Computed values

Within r2SCAN, RuPdCuGa (Pmmm) is found to have a density of electronic states g(E) within roughly 0.2 eV on either side of the Fermi level of 0.759 states/eV per atom, a Fermi velocity averaged over the Fermi surface of 3.074 10⁵ m/s, an unscreened plasma energy averaged over polarisation directions of 4.578 eV and a direction-averaged resistivity scaling figure of merit (ρ0λ) of 9.698 10⁻¹⁶ Ω m².
Within LDA, Sc2SeTe (P63/mmc) is found to have an E_f of -1.47 eV/atom.
Within r2SCAN, HfGe5N8 (F-43m, #216) is found to have a volume of 10.5 Å^3/atom.
Within r2SCAN, Au6PdCd (I4/mmm, #139) (at 4 gigapascals) (remark: doubtful) is found to have a density of electronic states g(E) within roughly 0.2 eV on either side of the Fermi level of 0.283 states/eV per atom.
Ca2PH (P-3m1, #164) was studied in PBEsol (remark: doubtful), where its mh* (harmonic average over directions) equals 0.977 m₀.
CdCN2 (R-3m) (-0.8% biaxial strain in the (11-20) plane) was studied in HSE06, where its c lattice constant equals 14.41 Å, its volumetric mass density equals 4.746 g/cm^3, its mean NN distance equals 1.510 Å, its shortest N nearest-neighbour distance equals 1.225 Å, its distance from nitrogen to the furthest atom in its first coordination sphere equals 1.225 Å and its out-of-plane strain normal to (11-20) equals 0.952 %. In experiments on unstrained CdCN2 (R-3m), a = 3.532, c = 14.555 Å (diffraction).
CaMgSbH (P4/nmm) was studied in PBEsol, where its volume equals 20.2 Å^3/atom.
TiNH (F-43m, #216) was studied in HSE06, where its computed smallest direct gap equals 1.418 eV.
Within r2SCAN, RhIr (Pmmn, #59) is found to have a unit cell dimension a of 2.702 Å, a b-axis length of 3.823 Å, a c lattice constant of 5.401 Å, a volumetric mass density of 17.57 g/cm^3 and a mean NN distance of 2.687 Å.
Ba2Zn2SiPb (P-6m2, #187) ([1-100], [11-20] shear strain component = +0.75%) was studied in r2SCAN, where its density of electronic states g(E) within roughly 0.2 eV on either side of the Fermi level equals 0.278 states/eV per atom, its strain energy per atom equals 0.172 meV per atom and its τ_shear equals 0.241 GPa.
Within PBEsol, CuRuSr2Si2 (P-4m2, #115) is found to have a resistivity–mean free path product in the basal plane of 19.51 10⁻¹⁶ Ω m², a ρ × λ parallel to the c axis of 29.64 10⁻¹⁶ Ω m², a Poisson's ratio (Voigt–Reuss–Hill average) of 0.179, a longitudinal wave speed cL in a polycrystal of 3.627 km/s, a transverse wave speed cT in a polycrystalline solid of 2.268 km/s and a ΘD (elastic) of 261.4 K.
Within PBEsol, In5P4As (R3m, #160) (remark: doubtful: the gap is so narrow that the bands may be inverted) is found to have a mh* (harmonic average over directions) of 0.072 m₀.
InZnZrHf (I4/mmm, #139) (at 10 gigapascals) was studied in HSE06 (remark: without LO-TO splitting), where its highest-frequency Γ mode without LO–TO splitting equals 234 cm^-1.
Within LDA, CsNa2TlCl4 (P2/m) is found to have a mh* (harmonic average over directions) of 1.162 m₀.
Within MACE-MPA-0+D3(BJ) (machine-learned potential), SrCuBi (P63/mmc) is found to have a frequency of the lowest Γ-point optical mode (negative values denote imaginary frequencies) of 51.67 cm^-1.
In2Ba (Imma, #74) ((001) in-plane biaxial strain of +1.5%) was studied in WC, where its density of electronic states g(E) within roughly 0.2 eV on either side of the Fermi level equals 0.212 states/eV per atom, its strain energy per atom equals 2.697 meV per atom and its mean biaxial stress (tension positive) equals 0.879 GPa.
Within PBEsol, stannite-type ZnCu2GeS4 is found to have a volume of 18.2 Å^3/atom.
Within HISS, PtAu3 (Pmmm) is found to have a volume of 16.8 Å^3/atom.
Within PBEsol, BiHgLaO (P4/nmm, #129) is found to have a frequency of the lowest Γ-point optical mode (negative values denote imaginary frequencies) of 34.91 cm^-1.
Within HSE06+D3, As4Se3Te3 (Cm) is found to have a volume of 25.6 Å^3/atom.
SrCa5P3At3 (Cm) (at 4.5 GPa) was studied in optPBE-vdW, where its computed smallest direct gap equals 1.790 eV.
Within PBEsol, GaZnTi2 (I4/mmm, #139) is found to have a compression modulus of 127 GPa.
Within r2SCAN, Na2KSb (Fm-3m, #225) is found to have a unit cell dimension a of 7.707 Å, a volumetric mass density of 3.001 g/cm^3 and a mean NN distance of 3.337 Å. As measured, Na2KSb (Fm-3m) has a = 7.727 Å (X-ray diffraction).
Ag2Ni3Ba (P6/mmm, #191) was studied in r2SCAN, where its volumetric mass density equals 8.247 g/cm^3, its mean NN distance equals 2.706 Å, its unit cell dimension a equals 5.396 Å, its c lattice constant equals 4.225 Å and its Ni-site bond length averaged over the 8 nearest neighbours equals 2.661 Å.